Computed values

compound, symmetry, system, method, volume [Å³ per atom], measured
ceria (CeO2), Fm-3m, at 4 GPa, PBEsol, 12.8, "CeO2 (Fm-3m) at ambient pressure: volume = 13.19 Å³/atom (295 K, diffraction)"
zinc-blende AlP, F-43m, -, GFN1-xTB (tight binding), 21.5, -
fluorite-type platinum dialuminide, -, -, PET-OMat-S (machine-learned potential), 17.6, volume = 17.20 Å³/atom (diffraction)
rock-salt lanthanum monosulfide, Fm-3m, -, r2SCAN, 25.5, volume = 24.24 Å³/atom (diffraction)